DFT results

| Crystal | Space group | Case | Theory | Remark | Result | measured |
|---|---|---|---|---|---|---|
| GaScO₃ | R3m, #160 | - | GW (G₀W₀@PBE) | - | theoretical minimum direct band gap 3.412 eV | - |
| Ga3AlAs4 | Cm | +1% biaxial strain in the (001) plane | DFT (PBEsol) | - | d_max from Ga to its first coordination shell 2.468 Å; lattice strain perpendicular to the (001) planes -0.743 % | - |
| La₃LuO₆ | Pm, #6 | +5.4% shear strain between [001] and [010] | DFT (PBE) | - | avg. NN distance rNN 2.295 Å; min. Lu–1NN distance 2.156 Å; d_max from Lu to its first coordination shell 2.426 Å | - |
| AlBP₂ | P3m1, #156 | -1% biaxial strain in the (0001) plane | r2SCAN meta-GGA | - | hole effective mass (harmonic mean over directions) 0.433 m_0; strain-induced change in total energy 2.609 meV per atom; direction-averaged in-plane stress σip (positive for tension) -2.576 GPa | - |
| W₂Nb₂SeTe₇ | Pm, #6 | - | rev-vdW-DF2 | - | density of states within about 0.4 eV of the Fermi energy 0.407 states/eV per atom | - |
| ordered Ga₀.₇₅Al₀.₂₅P | P3m1, #156 | on the lattice of Ga3AlAs4 | DFT (PBE) | - | avg. NN distance rNN 2.482 Å; mean bond length between the P site and its 4 nearest neighbours 2.487 Å | - |
| rock-salt TiN | - | +1.5% uniaxial strain along [110], other dimensions held | DFT (PBEsol) | - | density of states within about 0.2 eV of the Fermi energy 0.412 states/eV per atom; avg. Fermi velocity vF 7.169 10⁵ m/s; strain-induced change in total energy 3.503 meV per atom; σ (uniaxial, tension positive) 8.086 GPa | - |
| InGa2N3 | Imm2 | - | MACE-MPA-0+D3(BJ) (machine-learned potential) | - | bulk modulus B0 147 GPa | - |
| Sr₅Cr₂SbO₁₀ | I4/mmm, #139 | - | r2SCAN meta-GGA | - | total magnetic moment per atom 0.00 Bohr magnetons per atom | - |
| VAlO₃ | R-3, #148 | -4.5% biaxial strain in the (0001) plane | DFT (PBEsol) | - | total magnetic moment per atom 0.20 Bohr magnetons per atom | - |
| Cu4In7Sn | P-43m | - | MACE-MPA-0 (machine-learned potential) | - | bulk modulus B0 55 GPa | - |
| tetragonal SiS₂ | I-42d, #122 | - | SevenNet-l3i5 (machine-learned potential) | - | average volume per atom 23.3 Å^3/atom | volume = 21.34 Å³/atom (diffraction) |
| CsI | Fm-3m, #225 | - | DFT (PBEsol) | - | hole effective mass (harmonic mean over directions) 1.142 m_0 | - |
| NbZrSi2O8 | I-4m2 | - | DFT (PBE) | - | density of states within about 0.4 eV of the Fermi energy 0.239 states/eV per atom | - |
| NiPd | P4mm, #99 | - | MACE-MPA-0 (machine-learned potential) | - | G_Hill 68.89 GPa; Hill Young's modulus EH 182.9 GPa; highest zone-center phonon frequency of the computed cell 239.8 cm⁻¹; relative energy vs. the P4/mmm ordering with 22% heteroatomic pairs -2.295 meV per atom; isotropic Poisson ratio (VRH) 0.328; polycrystalline longitudinal elastic wave velocity vl 5.099 km s⁻¹ | - |
| WSnO₄ | Pnna, #52 | - | MACE-MPA-0 (machine-learned potential) | - | average volume per atom 14.5 Å^3/atom | volume = 13.65 Å³/atom (diffraction) |
| CsInO2 | P63/mmc | - | MACE-MPA-0 (machine-learned potential) | - | formation energy per atom -1.53 eV atom⁻¹ | - |
| Pb₃HfTi₂O₉ | P-3m1, #164 | -3% biaxial strain in the (10-10) plane, other dimensions held | DFT (PBE) | - | theoretical minimum direct band gap 2.167 eV | - |
| MnCoNi₂ | Pmmm, #47 | -0.5% uniaxial strain along [100] | MEAM (force field) | - | average volume per atom 11.3 Å^3/atom | - |
| MgCdGa4O8 | F-43m | - | DFT-LDA | - | G_Hill 66.59 GPa; Hill Young's modulus EH 178.2 GPa; elastic stiffness coefficient c11 233.1 GPa; elastic stiffness coefficient c12 158.4 GPa; elastic stiffness coefficient c44 98.04 GPa | - |
| La₂LuScO₆ | P-6m2, #187 | - | DFT (PBEsol) | - | average volume per atom 15.3 Å^3/atom | - |
| ScCu₂GaO₄ | P312, #149 | - | SCAN | doubtful: it includes the strain energy of another functional's geometry | formation energy per atom -2.06 eV atom⁻¹ | - |
| ordered InAs₀.₇₅Sb₀.₂₅ | Cm, #8 | - | r2SCAN meta-GGA | - | average volume per atom 30.1 Å^3/atom | - |
| RuNiCu₃ | I4mm, #107 | -2.4% biaxial strain in the (110) plane, other dimensions held | r2SCAN meta-GGA | - | avg. NN distance rNN 2.447 Å; min. Ni–1NN distance 2.416 Å; d_max from Ni to its first coordination shell 2.496 Å | - |